Calculated properties

cubic zinc sulfide by SevenNet-l3i5 (machine-learned potential) -> volume 20 Å³/atom; vs observed: volume = 19.78 Å³/atom (diffraction)
Pb$_2$CuO$_2$Cl$_2$ in I4/mmm, tetragonal by rev-vdW-DF2 -> density 7.585 g/cm³, mean distance to the nearest neighbour 2.436 Å, lattice constant a 3.984 Å, lattice constant c 16.02 Å, mean distance from the Pb site to its 4 nearest neighbours 2.637 Å
Mn$_2$GaSn$_2$ intermetallic in Cmce, orthorhombic by PBE -> formation energy 0.0 eV/atom
cobalt nickel silicide CoNiSi$_2$ in Pmm2, orthorhombic by LDA -> density of states within about 0.2 eV of the Fermi level 0.488 states/eV per atom, mean Fermi velocity 3.190 10⁵ m/s, largest spin moment on one atom 0.002 μB
In2GeHfO7 in Cm by PBEsol -> formation energy -2.2 eV/atom
WMoP2I2 in Pmc2_1, no. 26, (010) plane strained biaxially by -1.5% by r2SCAN+D3(BJ) -> longest distance from P to its first shell of neighbours 2.677 Å, strain normal to the (010) plane 0.681 %
MgCuBiBr in P4/mmm by rSCAN -> calculated band gap 0.0 eV
barium zirconium lead oxide Ba$_2$ZrPbO$_6$ in P4/mmm, tetragonal by TPSS (remark: doubtful: it includes the strain energy of another functional's geometry) -> formation energy -2.6 eV/atom
cubic perovskite lead metastannate in Pm$\bar{3}$m, cubic by HSE06 -> calculated band gap 3.2 eV; vs observed: PbSnO3 (Fd-3m): band gap = 2.8 eV (powder, UV-vis diffuse reflectance)
Al$_2$PAs in Pmn2$_1$, orthorhombic by SCAN -> formation energy -0.7 eV/atom
scandium yttrium nitride Sc$_5$YN$_6$ in C2/m, monoclinic by r2SCAN -> mean distance from the Y site to its 6 nearest neighbours 2.349 Å
zircon-type lutetium orthovanadate by PBE+U -> lattice constant a 7.064 Å, lattice constant c 6.278 Å; vs observed: a = 7, c = 6.21 Å (ZrSiO4 type)
germanium monosulfide (GeS), two-dimensional (2D) nanosheet, isotropic in-plane strain of +2.4% by HSE06@PBE -> calculated band gap 2.1 eV
potassium tantalum niobium oxide K$_3$TaNb$_2$O$_9$ in P4mm, tetragonal by PBEsol -> lattice constant a 3.978 Å, lattice constant c 12.08 Å, density 5.453 g/cm³, mean distance to the nearest neighbour 2.111 Å, shortest distance from Nb to its first shell of neighbours 1.891 Å, longest distance from Nb to its first shell of neighbours 2.135 Å
manganese bismuth telluride MnBi$_2$Te$_4$, two-dimensional (2D) nanosheet by WC -> largest spin moment on one atom 4.347 μB
Mg$_2$PI in R3m, rhombohedral by PBE+D3(BJ) -> calculated smallest direct gap 1.151 eV
Ag2TaNbO6 in R3, -2% biaxial strain in the (0001) plane by PBEsol -> mean electron effective mass 0.50 m_e
AgHF2 in R-3m by PBEsol -> bulk modulus 46 GPa
lutetium yttrium indium oxide LuYIn$_2$O$_6$ in Imm2, orthorhombic by MACE-MPA-0 (machine-learned potential) -> volume 14 Å³/atom
B20 manganese monosilicide, +1% biaxial strain parallel to (001), zero out-of-plane strain by PBEsol -> calculated band gap 0.0 eV; vs observed: unstrained MnSi (P213): band gap = 0 eV (a metal, no gap)
Co4N in P-43m by PBEsol -> net magnetic moment 0.8 μB/atom
Sn3GeSi2N8 in Pm, +1.5% biaxial strain in the (001) plane by MACE-MPA-0 (machine-learned potential) -> volume 14 Å³/atom
strontium germanate (SrGeO$_3$) in R32, rhombohedral by GLLB-SC (remark: doubtful) -> hole mass (harmonic mean over directions) 2.754 m_e
GeSi$_2$ in C2/c, monoclinic, -3.6% biaxial strain parallel to (001), zero out-of-plane strain by PBE (remark: doubtful: the gap is so narrow that the bands may be inverted) -> mean electron effective mass 0.25 m_e
MgAg$_4$Sn intermetallic in F$\bar{4}$3m, cubic by PBEsol (remark: doubtful) -> density of states within about 0.2 eV of the Fermi level 0.175 states/eV per atom
Pb4SnS4Se in R3m by SevenNet-l3i5 (machine-learned potential) -> lowest optical phonon at the zone centre (negative if imaginary) -30.13 cm⁻¹
Ge$_5$Si$_3$ in P3m1, trigonal, -1% [11$\bar{2}$0] uniaxial strain by PBE -> mean transverse strain 0.181 %
magnesium silver phosphide MgAgP in Pnma, orthorhombic, under biaxial strain of -1.5% in the (001) plane by CHGNet 0.3.0+D3(BJ) (machine-learned potential) -> volume 17 Å³/atom
W3MoSe8 in P-6m2, +2% uniaxial strain along [11-20] by GFN1-xTB (tight binding) -> hole mass (harmonic mean over directions) 0.748 m_e, energy relative to the unstrained cell 3.642 meV/atom, uniaxial stress, positive in tension 2.986 GPa
2H-LiNbS$_2$, -3.6% [11$\bar{2}$0] uniaxial strain by PBEsol -> lattice constant a 3.320 Å, lattice constant c 12.97 Å, density 4.503 g/cm³, mean distance to the nearest neighbour 2.471 Å, shortest distance from S to its first shell of neighbours 2.457 Å, longest distance from S to its first shell of neighbours 2.540 Å; vs observed: unstrained LiNbS2 (P63/mmc): a = 3.331, c = 12.9 Å (diffraction)
indium aluminum arsenide In$_2$AlAs$_3$ in P3m1, trigonal by PET-MAD-S 1.6+D3(BJ) (machine-learned potential) (remark: without LO-TO splitting) -> highest zone-center phonon frequency 365 cm-1
Al$_3$Ni$_2$ intermetallic in R$\bar{3}$m, rhombohedral, +2% [0001] uniaxial strain by PBE -> mean transverse strain -0.708 %